Relaxed structures from a DFT study of Ag on Si's site in SiO2 (P3221)

They can include metastable forms and reference structures, such as a clean host or a free molecule. Learned potentials proposed many of the starting structures, and made any amorphous part.

A periodic cell (AgO48Si23, charge +3, atomic moments summing to 1.7 μB), relaxed in r2SCAN with forces of up to 0.30 eV/Å left:
72
Lattice="-4.9196 -8.521 0 -9.8392 0 0 0 0 -10.8317" pbc="T T T"
O -11.876 -5.96 -10.285
O -9.497 -1.914 -10.307
O -6.959 -6.056 -10.159
O -4.53 -1.695 -10.245
O -6.968 -2.55 -9.754
O -9.422 -6.809 -9.73
O -4.476 -6.531 -9.566
O -2.111 -2.622 -9.633
Si -8.48 -2.596 -9.317
Si -10.903 -6.599 -9.194
Si -3.565 -2.21 -9.047
Si -5.963 -6.421 -8.946
O -11.484 -7.944 -8.46
O -9.001 -3.841 -8.488
O -4.171 -3.533 -8.363
O -6.369 -7.841 -8.29
O -3.458 -1.022 -7.961
O -10.774 -5.645 -7.791
O -6.004 -5.299 -7.769
O -8.705 -1.414 -7.843
O -8.736 -0.185 -7.803
Si -7.401 -8.493 -7.239
Si -9.916 -4.323 -7.237
Si -5.161 -4.044 -7.211
O -10.879 -3.174 -6.681
O -6.142 -2.862 -6.695
Ag -11.05 -7.414 -6.617
O -8.331 -7.331 -6.578
O -8.964 -4.838 -6.053
O -1.657 -0.686 -6.056
O -4.244 -4.478 -5.924
O -6.881 -0.45 -5.775
Si -10.998 -2.091 -5.461
Si -8.624 -6.27 -5.409
Si -6.178 -1.869 -5.415
O -10.064 -6.841 -4.771
O -9.585 -1.86 -4.754
O -4.678 -1.701 -4.804
Si -3.941 -5.159 -4.532
O -12.268 -5.641 -4.411
O -2.242 -2.655 -4.382
O -7.524 -6.11 -4.297
O -4.9 -6.389 -4.198
O -7.095 -2.487 -4.243
Si -3.649 -2.276 -3.727
Si -11.175 -6.505 -3.581
Si -8.559 -2.277 -3.583
Si -6.284 -6.557 -3.381
O -4.248 -3.903 -3.29
O -11.701 -7.899 -3.024
O -8.99 -3.689 -2.954
O -6.51 -8.07 -2.906
O -10.604 -5.628 -2.392
O -3.522 -1.331 -2.441
O -8.541 -1.178 -2.396
O -6.156 -5.461 -2.185
Si -9.848 -4.349 -1.775
Si -5.121 -4.307 -1.785
Si -2.59 -0.153 -1.778
Si -7.626 -0.003 -1.789
O -5.848 -2.975 -1.313
O -8.368 -7.434 -1.2
O -10.93 -3.308 -1.173
O -13.441 -7.364 -1.105
O -4.009 -4.809 -0.751
O -6.606 -0.562 -0.652
O -8.874 -4.869 -0.592
O -1.702 -0.776 -0.603
Si -5.966 -1.918 -0.079
Si -8.381 -6.308 -0.032
Si -13.391 -6.183 -0.003
Si -11.017 -2.173 -0.034

A periodic cell (AgO48Si23, charge +3, atomic moments summing to 3.5 μB), relaxed in r2SCAN with forces of up to 0.70 eV/Å left:
72
Lattice="-4.9196 -8.521 0 -9.8392 0 0 0 0 -10.8317" pbc="T T T"
O -11.867 -6.004 -10.298
O -9.508 -1.877 -10.302
O -6.931 -6.018 -10.199
O -4.533 -1.654 -10.235
O -6.977 -2.509 -9.783
O -9.386 -6.767 -9.707
O -4.473 -6.595 -9.602
O -2.127 -2.541 -9.585
Si -8.477 -2.508 -9.286
Si -10.88 -6.58 -9.181
Si -5.96 -6.452 -8.987
Si -3.594 -2.167 -9.016
O -11.382 -7.995 -8.522
O -8.979 -3.767 -8.463
O -6.432 -7.86 -8.351
O -4.217 -3.499 -8.356
O -8.661 -1.324 -7.886
O -3.516 -1.011 -7.89
O -8.581 -0.063 -7.933
O -10.813 -5.571 -7.845
O -5.961 -5.363 -7.776
Si -9.948 -4.288 -7.266
Si -7.429 -8.462 -7.237
Si -5.147 -4.103 -7.206
O -10.903 -3.121 -6.716
O -8.349 -7.286 -6.579
O -6.199 -2.99 -6.622
Ag -10.999 -7.476 -6.539
O -1.648 -0.623 -6.056
O -9.025 -4.805 -6.05
O -4.223 -4.499 -5.912
O -6.957 -0.658 -5.809
Si -11.002 -2.049 -5.494
Si -8.597 -6.209 -5.403
Si -6.227 -2.083 -5.3
O -9.587 -1.861 -4.764
O -4.755 -1.753 -4.734
O -9.927 -6.82 -4.617
Si -3.872 -5.173 -4.525
O -7.377 -6.007 -4.422
O -12.183 -5.622 -4.442
O -2.26 -2.613 -4.425
O -4.796 -6.419 -4.159
O -7.145 -2.644 -4.124
Si -3.639 -2.279 -3.704
Si -11.14 -6.509 -3.551
Si -8.643 -2.349 -3.553
Si -6.238 -6.532 -3.423
O -4.192 -3.91 -3.276
O -11.752 -7.936 -3.132
O -6.547 -8.032 -2.954
O -9.179 -3.74 -2.97
O -3.516 -1.307 -2.442
O -8.561 -1.228 -2.393
O -10.739 -5.68 -2.257
O -6.14 -5.452 -2.214
Si -5.089 -4.329 -1.784
Si -2.59 -0.115 -1.791
Si -7.631 -0.033 -1.841
Si -9.954 -4.375 -1.716
O -5.794 -2.989 -1.302
O -8.371 -7.403 -1.206
O -13.43 -7.391 -1.149
O -10.994 -3.304 -1.104
O -3.991 -4.845 -0.748
O -6.571 -0.569 -0.737
O -8.896 -4.849 -0.594
O -1.693 -0.743 -0.626
Si -5.955 -1.905 -0.094
Si -8.373 -6.276 -0.034
Si -13.37 -6.229 -0.025
Si -11.033 -2.128 0

A periodic cell (AgO48Si23, charge +2, atomic moments summing to 2.6 μB), relaxed in r2SCAN with forces of up to 0.97 eV/Å left:
72
Lattice="-4.9196 -8.521 0 -9.8392 0 0 0 0 -10.8317" pbc="T T T"
Si -11.002 -2.082 -10.822
O -11.891 -6.049 -10.3
O -9.484 -1.818 -10.299
O -6.924 -6.023 -10.216
O -4.528 -1.701 -10.228
O -6.986 -2.494 -9.752
O -9.385 -6.718 -9.691
O -4.486 -6.633 -9.603
O -2.098 -2.46 -9.563
Si -10.889 -6.558 -9.153
Si -8.476 -2.396 -9.211
Si -5.964 -6.447 -8.99
Si -3.586 -2.175 -9.001
O -11.303 -8.04 -8.577
O -8.998 -3.677 -8.427
O -6.465 -7.843 -8.348
O -4.157 -3.52 -8.325
O -13.347 -8.485 -7.92
O -10.851 -5.493 -7.901
O -8.68 -1.23 -7.889
O -3.547 -0.996 -7.888
O -5.946 -5.35 -7.798
Si -9.998 -4.255 -7.282
Si -7.457 -8.444 -7.238
Si -5.129 -4.105 -7.183
O -10.949 -3.086 -6.709
Ag -10.683 -7.9 -6.581
O -8.41 -7.265 -6.603
O -6.16 -2.986 -6.646
O -9.084 -4.788 -6.056
O -1.702 -0.594 -6.037
O -4.208 -4.558 -5.911
O -7.057 -0.646 -5.712
Si -1.208 -2.028 -5.483
Si -8.598 -6.165 -5.403
Si -6.324 -2.023 -5.349
O -9.647 -1.834 -4.738
O -4.824 -1.781 -4.721
O -7.251 -5.978 -4.585
O -9.805 -6.808 -4.497
Si -3.813 -5.211 -4.529
O -12.12 -5.625 -4.438
O -2.313 -2.599 -4.426
O -7.204 -2.747 -4.204
O -4.726 -6.455 -4.104
Si -3.706 -2.289 -3.708
Si -8.649 -2.365 -3.589
Si -11.093 -6.516 -3.531
Si -6.224 -6.527 -3.478
O -4.194 -3.937 -3.267
O -11.709 -7.916 -3.072
O -6.625 -8.005 -3.004
O -9.232 -3.738 -2.987
O -8.516 -1.261 -2.413
O -3.549 -1.311 -2.444
O -6.177 -5.441 -2.267
O -10.778 -5.657 -2.219
Si -5.107 -4.344 -1.799
Si -7.608 -0.059 -1.841
Si -2.621 -0.112 -1.813
Si -9.968 -4.362 -1.707
O -5.811 -3.019 -1.277
O -8.394 -7.416 -1.184
O -13.451 -7.458 -1.132
O -10.984 -3.293 -1.055
O -4.029 -4.909 -0.765
O -1.673 -0.726 -0.677
O -6.555 -0.595 -0.731
O -8.872 -4.843 -0.624
Si -5.965 -1.93 -0.071
Si -13.384 -6.28 -0.03
Si -8.379 -6.266 -0.034

A periodic cell (AgO48Si23, charge +2, atomic moments summing to 2.7 μB), relaxed in r2SCAN with forces of up to 0.66 eV/Å left:
72
Lattice="-4.9196 -8.521 0 -9.8392 0 0 0 0 -10.8317" pbc="T T T"
O -11.872 -6.019 -10.333
O -9.484 -1.848 -10.271
O -6.919 -6.02 -10.194
O -4.53 -1.697 -10.231
O -9.382 -6.73 -9.707
O -6.978 -2.542 -9.745
O -4.47 -6.557 -9.57
O -2.108 -2.552 -9.616
Si -10.89 -6.589 -9.199
Si -8.471 -2.464 -9.214
Si -5.961 -6.429 -8.96
Si -3.573 -2.201 -9.022
O -11.359 -8.033 -8.602
O -9.008 -3.747 -8.444
O -4.17 -3.539 -8.355
O -6.436 -7.84 -8.333
O -8.509 -0.034 -8.005
O -10.864 -5.558 -7.88
O -8.629 -1.304 -7.861
O -3.483 -1.038 -7.911
O -5.971 -5.332 -7.761
Si -9.99 -4.301 -7.274
Si -7.437 -8.47 -7.233
Si -5.137 -4.075 -7.187
O -10.941 -3.137 -6.702
Ag -11.189 -7.475 -6.566
O -8.382 -7.319 -6.586
O -6.135 -2.928 -6.65
O -9.08 -4.846 -6.062
O -1.652 -0.63 -6.053
O -4.2 -4.519 -5.915
O -7.007 -0.578 -5.683
Si -11.008 -2.057 -5.485
Si -8.637 -6.245 -5.411
Si -6.255 -1.942 -5.359
O -9.592 -1.878 -4.768
O -4.746 -1.734 -4.752
O -9.91 -6.835 -4.558
O -7.368 -6.026 -4.485
Si -3.863 -5.177 -4.522
O -12.177 -5.634 -4.423
O -2.261 -2.607 -4.403
O -7.119 -2.677 -4.198
O -4.791 -6.421 -4.149
Si -3.663 -2.267 -3.72
Si -8.586 -2.358 -3.602
Si -11.125 -6.51 -3.522
Si -6.254 -6.53 -3.455
O -4.202 -3.91 -3.28
O -6.566 -8.026 -2.966
O -11.734 -7.894 -3.019
O -9.127 -3.746 -2.994
O -8.529 -1.251 -2.416
O -3.517 -1.315 -2.435
O -10.732 -5.633 -2.253
O -6.176 -5.446 -2.245
Si -5.107 -4.34 -1.806
Si -7.638 -0.056 -1.806
Si -2.592 -0.119 -1.793
Si -9.91 -4.349 -1.736
O -5.811 -3.018 -1.279
O -8.368 -7.409 -1.192
O -13.485 -7.462 -1.09
O -10.932 -3.265 -1.12
O -4.008 -4.892 -0.789
O -6.59 -0.608 -0.696
O -8.857 -4.841 -0.614
O -1.673 -0.73 -0.633
Si -5.969 -1.942 -0.061
Si -13.386 -6.252 -0.022
Si -8.361 -6.266 -0.034
Si -10.991 -2.107 -0.001

A periodic cell (AgO108Si53, charge +2, atomic moments summing to 2.6 μB), relaxed in r2SCAN with forces of up to 0.15 eV/Å left:
162
Lattice="7.3794 -4.2605 -10.8317 0 8.521 -10.8317 7.3794 4.2605 10.8317" pbc="T T T"
O 8.648 4.252 -18.755
O 5.658 3.615 -16.874
Si 6.18 2.216 -16.259
O 7.644 2.422 -15.63
O 7.595 6.352 -14.871
Si 8.643 1.921 -14.46
Si 6.053 6.319 -14.338
Si 11.091 6.33 -14.327
O 8.057 0.571 -13.807
O 5.653 4.887 -13.759
O 10.505 4.935 -13.824
O 8.726 3.072 -13.321
O 6.065 7.459 -13.164
O 11.361 7.277 -13.065
Si 9.625 4.225 -12.66
Si 7.124 -0.032 -12.644
Si 4.721 4.214 -12.605
O 6.196 1.111 -11.989
O 8.679 5.341 -11.969
O 3.785 5.372 -11.966
O 8.224 7.871 -11.61
O 8.081 -0.643 -11.494
O 5.678 3.627 -11.452
O 10.618 3.643 -11.528
O 3.24 7.894 -11.438
O 13.267 7.942 -11.425
Si 8.669 -1.98 -10.835
Si 6.2 2.233 -10.827
Si 3.799 6.519 -10.825
Si 8.703 6.501 -10.849
O 7.686 2.449 -10.241
O 10.176 6.747 -10.25
O 5.268 6.757 -10.226
O 10.163 1.777 -9.689
O 12.641 6.046 -9.672
O 7.736 -2.433 -9.593
O 5.227 1.767 -9.624
O 2.848 6.009 -9.589
O 7.713 6.126 -9.637
Si 8.697 2.014 -9.062
Si 1.347 6.045 -9.11
Si 11.166 6.283 -9.054
Si 3.748 2.026 -9.034
Si 6.237 6.305 -9.011
Si 6.276 -2.211 -8.945
O 3.398 9.029 -8.642
O 8.195 0.647 -8.351
O 5.719 4.934 -8.35
O 10.654 4.905 -8.398
O 8.146 9.187 -8.442
O 13.145 9.169 -8.329
O 3.786 3.203 -7.923
O 8.734 3.168 -7.932
O 11.211 7.432 -7.923
O 6.262 7.456 -7.873
O 1.175 7.264 -7.777
O 6.375 -1.135 -7.734
Si 9.686 4.283 -7.267
Si 7.255 8.561 -7.252
Si 7.215 0.119 -7.189
Si 4.702 4.343 -7.238
Si 12.146 8.539 -7.217
O 11.17 1.073 -6.687
O 6.233 1.271 -6.643
O 8.765 5.426 -6.605
O 13.621 5.401 -6.648
O 3.75 5.504 -6.649
Ag 3.696 9.491 -6.601
O 6.328 9.718 -6.576
O 11.212 9.695 -6.594
O 10.601 3.6 -6.114
O 8.195 7.942 -6.102
O 3.19 -0.589 -6.044
O 0.683 3.641 -5.981
O 5.572 3.721 -6.016
O 8.139 -0.323 -5.91
O 2.893 7.883 -5.745
Si 11.122 2.202 -5.524
Si 3.688 -1.986 -5.425
Si 1.255 2.263 -5.368
Si 6.105 2.329 -5.428
Si 3.649 6.517 -5.379
Si 8.679 6.548 -5.444
O 12.547 2.404 -4.815
O 5.155 6.792 -4.832
O 10.125 6.768 -4.772
O 5.117 -1.73 -4.713
O 2.708 2.516 -4.728
O 7.561 2.536 -4.725
O 10.036 -1.38 -4.452
Si 8.506 -0.941 -4.502
O 4.981 10.3 -4.465
O 10.055 1.663 -4.409
O 5.15 1.718 -4.284
O 12.557 5.944 -4.275
O 7.637 6.059 -4.313
O 10.039 10.255 -4.306
O 2.729 5.839 -4.221
Si 8.661 1.996 -3.71
Si 6.166 6.272 -3.689
Si 3.715 1.982 -3.585
Si 13.547 1.967 -3.617
Si 11.108 6.209 -3.619
Si 8.639 10.485 -3.556
O 8.157 0.342 -3.284
O 5.636 4.869 -3.099
O 13.048 0.57 -2.982
O 10.535 4.812 -3.026
O 8.138 9.074 -2.97
O 3.186 0.6 -2.944
O 13.552 3.086 -2.452
O 6.224 7.355 -2.483
O 8.824 2.905 -2.408
O 3.862 3.067 -2.399
O 11.205 7.31 -2.434
O 8.762 11.561 -2.362
Si 4.775 4.285 -1.868
Si 2.278 -0.025 -1.763
Si 7.192 -0.043 -1.832
Si 9.694 4.168 -1.808
Si 7.19 8.456 -1.819
Si 12.252 -0.003 -1.706
O 6.562 1.336 -1.369
O 8.718 5.283 -1.172
O 3.836 5.402 -1.193
O 6.29 9.638 -1.176
O 1.329 1.1 -1.106
O 11.303 1.117 -1.056
O 5.833 3.769 -0.751
O 10.674 3.62 -0.655
O 8.12 7.815 -0.665
Si 6.377 2.396 -0.135
Si 8.675 6.436 -0.031
Si 3.773 6.531 -0.041
Si 6.266 10.753 -0.013
Si 11.215 2.284 0.065
O 2.785 2.575 0.558
O 7.797 2.584 0.584
O 10.141 6.714 0.584
O 5.241 6.79 0.587
O 7.759 10.902 0.619
O 12.656 2.572 0.729
O 5.307 1.813 0.922
O 10.206 1.804 1.232
O 7.689 5.971 1.162
Si 3.847 1.947 1.587
Si 6.216 6.237 1.749
Si 8.721 2.053 1.803
O 5.645 4.833 2.32
O 10.595 4.926 2.475
O 8.204 9.042 2.508
O 3.964 2.919 2.946
O 8.716 3.152 2.985
O 6.273 7.316 2.957
Si 4.785 4.223 3.527
Si 9.648 4.307 3.624
Si 7.169 8.464 3.641
O 8.702 5.438 4.27
O 5.733 3.703 4.729
Si 6.2 2.325 5.416
O 7.546 2.54 6.23
O 7.644 5.996 6.623

A periodic cell (AgO108Si53, charge +3, atomic moments summing to 1.7 μB), relaxed in r2SCAN with forces of up to 0.16 eV/Å left:
162
Lattice="7.3794 -4.2605 -10.8317 0 8.521 -10.8317 7.3794 4.2605 10.8317" pbc="T T T"
O 8.406 4.107 -18.576
O 5.652 3.611 -16.896
Si 6.173 2.216 -16.276
O 7.64 2.45 -15.656
O 7.55 6.387 -14.919
Si 8.646 1.988 -14.479
Si 11.038 6.343 -14.391
Si 6.036 6.331 -14.321
O 10.501 4.946 -13.858
O 8.15 0.61 -13.812
O 5.685 4.879 -13.758
O 8.702 3.127 -13.332
O 11.47 7.27 -13.176
O 6.082 7.452 -13.131
Si 7.189 0.02 -12.654
Si 9.622 4.261 -12.667
Si 4.737 4.225 -12.61
O 6.258 1.168 -12.014
O 3.809 5.414 -12
O 8.695 5.4 -11.995
O 8.248 7.926 -11.616
O 8.116 -0.61 -11.485
O 10.616 3.665 -11.545
O 5.661 3.659 -11.425
O 3.235 7.93 -11.374
O 13.269 7.941 -11.437
Si 8.721 6.55 -10.863
Si 8.663 -1.96 -10.816
Si 6.218 2.266 -10.828
Si 3.815 6.53 -10.832
O 10.2 6.773 -10.275
O 7.698 2.507 -10.239
O 5.26 6.78 -10.195
O 10.163 1.788 -9.703
O 7.729 6.174 -9.653
O 7.733 -2.428 -9.578
O 5.24 1.77 -9.64
O 2.849 5.962 -9.617
O 12.644 6.071 -9.643
Si 1.331 5.904 -9.217
Si 8.699 2.036 -9.069
Si 11.156 6.309 -9.051
Si 6.26 -2.191 -8.953
Si 3.776 2.046 -9.028
Si 6.262 6.331 -9.008
O 3.355 9.101 -8.458
O 8.174 0.664 -8.384
O 10.641 4.928 -8.408
O 8.205 9.18 -8.443
O 5.769 4.954 -8.342
O 13.128 9.19 -8.33
O 3.813 3.243 -7.936
O 8.749 3.167 -7.917
O 6.28 7.492 -7.87
O 11.183 7.46 -7.922
O 6.346 -1.103 -7.753
O 1.162 7.143 -7.734
Si 9.691 4.295 -7.266
Si 7.311 8.568 -7.254
Si 7.186 0.159 -7.218
Si 4.732 4.375 -7.245
Si 12.127 8.56 -7.217
O 11.187 1.076 -6.651
O 6.206 1.315 -6.668
O 13.648 5.4 -6.667
O 3.801 5.579 -6.68
O 8.764 5.429 -6.597
Ag 3.795 9.615 -6.602
O 11.21 9.716 -6.577
O 6.422 9.775 -6.603
O 10.624 3.619 -6.122
O 8.2 7.94 -6.076
O 3.191 -0.558 -6.032
O 0.715 3.655 -5.994
O 5.559 3.754 -5.996
O 8.116 -0.27 -5.936
O 3.048 8.021 -5.806
Si 11.134 2.233 -5.504
Si 3.651 -1.966 -5.412
Si 1.285 2.273 -5.381
Si 6.106 2.354 -5.431
Si 8.701 6.545 -5.431
Si 3.747 6.594 -5.419
O 12.568 2.437 -4.813
O 7.577 2.563 -4.759
O 5.227 6.827 -4.823
O 10.153 6.779 -4.781
O 2.741 2.511 -4.742
O 4.815 10.269 -4.707
O 5.043 -1.71 -4.641
O 9.975 -1.339 -4.462
Si 8.448 -0.891 -4.524
O 10.066 1.697 -4.39
O 9.939 10.28 -4.354
O 7.402 11.031 -4.424
O 5.18 1.735 -4.263
O 12.571 5.934 -4.283
O 2.738 6.018 -4.293
O 7.681 6.05 -4.28
Si 8.655 2.03 -3.72
Si 6.21 6.26 -3.665
Si 3.733 1.984 -3.581
Si 13.585 2.018 -3.621
Si 11.125 6.216 -3.622
Si 8.609 10.48 -3.49
O 8.125 0.378 -3.297
O 5.643 4.863 -3.098
O 13.098 0.626 -2.972
O 10.533 4.829 -3.031
O 3.205 0.603 -2.925
O 8.174 9.053 -2.895
O 13.61 3.151 -2.474
O 8.795 2.937 -2.413
O 3.851 3.081 -2.398
O 6.253 7.324 -2.444
O 11.222 7.322 -2.439
O 8.786 11.562 -2.312
Si 4.771 4.293 -1.864
Si 7.19 -0.018 -1.83
Si 9.687 4.188 -1.816
Si 7.194 8.439 -1.77
Si 2.294 -0.007 -1.738
Si 12.285 0.009 -1.738
O 6.534 1.346 -1.36
O 8.722 5.306 -1.164
O 3.838 5.428 -1.212
O 6.263 9.62 -1.166
O 1.35 1.13 -1.094
O 11.302 1.1 -1.086
O 10.676 3.617 -0.684
O 5.802 3.769 -0.721
O 8.108 7.833 -0.581
Si 6.362 2.395 -0.122
Si 3.769 6.552 -0.053
Si 11.221 2.279 0.028
Si 8.678 6.431 0
Si 6.235 10.749 -0.019
O 2.78 2.563 0.619
O 7.773 2.586 0.609
O 10.14 6.724 0.608
O 5.237 6.801 0.585
O 7.747 10.882 0.6
O 12.663 2.566 0.691
O 5.295 1.791 0.946
O 10.214 1.816 1.199
O 7.681 5.947 1.179
Si 3.856 1.953 1.622
Si 6.201 6.227 1.743
Si 8.743 2.06 1.796
O 5.61 4.815 2.296
O 8.179 8.949 2.449
O 10.625 4.948 2.487
O 4.025 2.88 3.034
O 8.746 3.159 2.98
O 6.252 7.272 2.986
Si 4.824 4.259 3.568
Si 9.667 4.324 3.618
Si 7.16 8.431 3.64
O 8.706 5.451 4.253
O 5.806 3.749 4.744
Si 6.209 2.339 5.401
O 7.674 6.022 6.613

A periodic cell (AgO108Si53, charge -3), relaxed in r2SCAN with forces of up to 0.11 eV/Å left:
162
Lattice="7.3794 -4.2605 -10.8317 0 8.521 -10.8317 7.3794 4.2605 10.8317" pbc="T T T"
O 7.897 5.637 -17.296
O 5.693 3.514 -16.908
Si 6.322 2.158 -16.32
O 7.75 2.37 -15.627
O 7.686 6.259 -14.727
Si 11.031 6.253 -14.565
Si 8.779 1.942 -14.467
Si 6.168 6.383 -14.257
O 8.201 0.595 -13.759
O 10.631 4.947 -13.714
O 5.623 5.036 -13.571
O 11.127 7.459 -13.447
O 8.78 3.097 -13.318
O 6.089 7.587 -13.174
Si 7.257 -0.022 -12.614
Si 9.668 4.256 -12.643
Si 4.709 4.27 -12.493
O 6.291 1.097 -11.953
O 8.694 5.354 -11.966
O 3.672 5.242 -11.748
O 13.013 7.787 -11.553
O 8.2 -0.646 -11.464
O 10.58 3.63 -11.453
O 3.196 7.759 -11.513
O 8.087 7.873 -11.453
O 5.707 3.604 -11.407
Si 6.21 2.212 -10.786
Si 11.142 2.259 -10.826
Si 8.623 6.487 -10.824
Si 3.627 6.47 -10.647
O 10.085 6.759 -10.192
O 7.669 2.412 -10.142
O 5.155 6.634 -10.137
O 10.14 1.718 -9.674
O 7.64 5.958 -9.663
O 12.553 5.988 -9.703
O 7.744 -2.404 -9.581
O 5.183 1.749 -9.63
O 2.621 6.035 -9.475
Si 8.698 1.945 -8.989
Si 6.189 6.206 -8.988
Si 11.12 6.279 -9.044
Si 6.288 -2.208 -8.937
Si 3.748 2.022 -8.948
Si 1.076 6.122 -8.917
O 3.67 8.803 -8.918
O 10.608 4.897 -8.389
O 8.185 9.14 -8.42
O 13.071 9.192 -8.37
O 8.219 0.594 -8.268
O 5.713 4.834 -8.287
O 8.762 3.117 -7.876
O 6.364 7.335 -7.857
O 11.216 7.417 -7.909
O 6.23 -1.017 -7.843
O 3.809 3.139 -7.787
O 0.704 6.882 -7.616
Ag 2.035 8.754 -7.514
Si 9.717 4.234 -7.224
Si 7.277 8.491 -7.237
Si 12.205 8.499 -7.207
Si 7.196 0.058 -7.116
Si 4.691 4.338 -7.127
O 11.194 1.016 -6.593
O 6.246 1.294 -6.642
O 3.777 5.525 -6.586
O 6.349 9.612 -6.573
O 13.594 5.183 -6.534
O 8.808 5.355 -6.517
O 11.258 9.609 -6.497
O 0.857 3.611 -6.133
O 10.679 3.554 -6.125
O 8.257 7.879 -6.095
O 3.293 -0.657 -6.008
O 5.588 3.707 -5.924
O 8.004 -0.396 -5.8
O 3.293 8.111 -5.619
Si 11.15 2.162 -5.46
Si 3.786 -2.045 -5.351
Si 1.34 2.274 -5.392
Si 6.173 2.308 -5.387
Si 8.77 6.518 -5.396
Si 3.761 6.664 -5.372
Si 8.425 -1.947 -5.346
O 9.996 -1.823 -4.872
O 5.342 6.618 -4.869
O 12.584 2.421 -4.773
O 10.238 6.757 -4.774
O 5.212 -1.77 -4.675
O 2.774 2.523 -4.698
O 7.636 2.533 -4.734
O 10.105 1.728 -4.306
O 5.152 10.32 -4.307
O 5.208 1.703 -4.232
O 2.879 5.892 -4.175
O 7.8 6.035 -4.2
O 12.699 6.003 -4.241
O 10.115 10.265 -4.212
Si 6.279 6.199 -3.664
Si 8.674 1.994 -3.617
Si 13.607 1.994 -3.6
Si 11.251 6.259 -3.607
Si 8.644 10.508 -3.591
Si 3.776 1.987 -3.543
O 13.12 0.605 -2.955
O 5.776 4.813 -3.01
O 10.697 4.886 -2.95
O 3.201 0.625 -2.907
O 8.163 0.641 -2.913
O 8.138 9.122 -2.94
O 8.827 3.127 -2.47
O 6.285 7.303 -2.477
O 8.676 11.666 -2.471
O 3.929 3.084 -2.365
O 13.668 3.123 -2.447
O 11.266 7.373 -2.434
Si 12.113 -0.042 -1.865
Si 2.267 -0.038 -1.756
Si 7.187 0.082 -1.751
Si 4.849 4.285 -1.803
Si 9.762 4.25 -1.793
Si 7.191 8.452 -1.811
O 3.893 5.426 -1.178
O 6.195 9.55 -1.191
O 1.36 1.102 -1.07
O 11.249 1.125 -1.149
O 6.382 1.314 -1.115
O 8.823 5.37 -1.12
O 8.124 7.827 -0.654
O 10.693 3.613 -0.636
O 5.87 3.813 -0.644
Si 11.236 2.241 0.023
Si 6.372 2.443 0.041
Si 8.66 6.482 0.045
Si 6.191 10.695 -0.045
Si 1.385 2.262 0.071
O 7.661 10.884 0.543
O 2.87 2.518 0.619
O 7.874 2.606 0.622
O 12.691 2.496 0.652
O 5.201 6.795 0.685
O 10.093 6.751 0.733
O 10.248 1.751 1.214
O 5.418 2.044 1.235
O 7.625 5.926 1.159
Si 3.874 1.815 1.75
Si 8.774 1.999 1.819
Si 6.169 6.162 1.823
O 7.963 8.808 2.195
O 5.572 4.759 2.335
O 10.633 4.882 2.515
O 3.811 2.902 3.008
O 8.817 3.068 3.032
O 6.251 7.138 3.107
Si 4.71 4.107 3.55
Si 7.195 8.392 3.557
Si 9.729 4.227 3.677
O 8.792 5.349 4.342
O 5.754 3.61 4.69
Si 6.2 2.226 5.386
O 7.65 2.46 6.065
O 7.691 6.064 6.594

A periodic cell (AgO48Si23, charge -1), relaxed in r2SCAN with forces of up to 0.31 eV/Å left:
72
Lattice="-4.9196 -8.521 0 -9.8392 0 0 0 0 -10.8317" pbc="T T T"
Si -8.546 -6.314 -10.791
Si -10.91 -1.972 -10.77
O -11.985 -5.761 -10.3
O -4.646 -1.815 -10.234
O -9.477 -1.774 -10.065
O -7.182 -5.988 -10.007
O -9.662 -6.946 -9.816
O -7.072 -2.734 -9.812
O -4.651 -6.527 -9.664
O -2.152 -2.45 -9.676
Si -11.139 -6.625 -9.201
Si -3.616 -2.215 -9.057
O -12.008 -7.969 -9.037
Si -8.471 -2.542 -9.031
Si -6.056 -6.352 -8.912
O -9.16 -3.958 -8.614
O -4.092 -3.554 -8.305
O -6.481 -7.759 -8.245
O -3.526 -1.016 -7.983
O -10.874 -5.721 -7.871
O -6.008 -5.207 -7.762
O -8.239 -1.853 -7.619
Si -10.003 -4.479 -7.33
Si -7.461 -8.52 -7.219
Ag -7.718 -0.002 -7.222
Si -5.079 -4.042 -7.114
O -13.178 -6.678 -6.83
O -10.924 -3.305 -6.686
O -5.94 -2.796 -6.566
O -8.449 -7.503 -6.46
O -1.566 -0.758 -6.187
O -9.019 -4.967 -6.137
O -4.241 -4.57 -5.831
Si -10.97 -2.167 -5.529
Si -8.537 -6.304 -5.385
Si -3.557 -5.989 -5.417
O -7.073 -0.547 -5.408
Si -6.208 -1.892 -5.238
O -7.071 -6.069 -4.77
O -9.562 -1.994 -4.783
O -11.992 -5.804 -4.646
O -4.731 -1.573 -4.617
O -4.56 -6.75 -4.375
O -2.25 -2.538 -4.431
O -9.562 -6.704 -4.203
O -7.058 -2.756 -4.142
Si -5.994 -6.547 -3.672
Si -8.527 -2.35 -3.598
Si -3.615 -2.212 -3.647
Si -11.018 -6.458 -3.545
O -6.452 -7.936 -2.992
O -4.108 -3.616 -3.037
O -11.548 -7.832 -2.909
O -9.045 -3.693 -2.875
O -5.947 -5.427 -2.517
O -8.492 -1.125 -2.526
O -3.366 -1.169 -2.432
O -10.942 -5.398 -2.331
Si -5.057 -4.241 -1.904
Si -12.5 -8.519 -1.805
Si -2.457 -0.001 -1.802
Si -9.98 -4.277 -1.713
O -6.009 -3.105 -1.296
O -8.296 -7.363 -1.169
O -13.414 -7.389 -1.089
O -10.865 -3.088 -1.097
O -4.133 -4.824 -0.732
O -6.638 -0.685 -0.694
O -9.042 -4.916 -0.58
O -1.526 -0.58 -0.614
Si -6.098 -2.062 -0.07
Si -3.614 -6.168 -0.014
